Computed values

TM run on ZrMoSn2S8 [C2/m, No. 12] finished: theoretical band gap = 0.00 eV
rigid-ion Morse (force field) run on dizinc stannate (Zn2SnO4) [I-42m, No. 121] finished: volume = 14.0 Å³ per atom
LDA run on Ba3LaO4 [C2/m, No. 12] finished: density of states within about 0.2 eV of the Fermi level = 0.227 states/eV per atom
BEEF-vdW run on Li2H6PtO6 [P-3], -2.25% biaxial strain in the (0001) plane finished: lowest optical phonon at the zone centre (negative if imaginary) = 109.2 cm⁻¹
HSE06 run on CuNi2Co3 [P4/mmm, No. 123], at the lattice parameters of PtNi2Co3 (remark: doubtful: the cell isn't fully relaxed) finished: theoretical band gap = 0.00 eV
HSE06 run on LiBa2AgAs2 [P-6m2, No. 187] (remark: doubtful) finished: electron effective mass = 0.37 electron masses
PBEsol run on BeZn2Se3 [Imm2, No. 44], at the lattice parameters of BeZn2S3 (remark: without LO-TO splitting) finished: highest zone-center phonon = 611 cm⁻¹; vs measured: unstrained BeZn2Se3 (alloy, F-43m): highest zone-centre phonon 466 cm⁻¹ (Raman backscattering)
HSE06 run on Na2SiSeO6 [R3, No. 146], +1.5% isotropic strain within the (11-20) plane finished: theoretical band gap = 4.95 eV
PBEsol run on Hf3CN2 [Immm, No. 71], at the lattice parameters of Hf3BN2 finished: theoretical band gap = 0.00 eV
rMS-RPBEl run on MgAg2SnSe4 [I-42m], +1% biaxial strain in the (100) plane finished: volume = 28.2 Å³ per atom
TASK run on ZnSiSe3 [R-3, No. 148] finished: hole mass (harmonic mean over directions) = 0.400 m_e
r2SCAN+D3(BJ) run on In2BiSbSe4Te2 [Cm] finished: volume = 28.6 Å³ per atom
HSE06 run on indium antimonate (InSbO4) [C2/m, No. 12] finished: theoretical smallest direct gap = 2.968 eV
PBEsol run on Cu2AlBSe4 [I-4, No. 82] finished: formation energy = -0.35 eV per atom
HSE06 run on Mg3V2O8 [Cmce], +0.5% biaxial strain in the (001) plane finished: theoretical band gap = 5.08 eV; vs measured: unstrained Mg3V2O8 (Cmce): optical gap 3.85 eV (fundamental absorption boundary, optical absorption)
PBEsol run on Ga4Al3NAs6 [R3m] finished: lowest optical phonon at the zone centre (negative if imaginary) = 31.00 cm⁻¹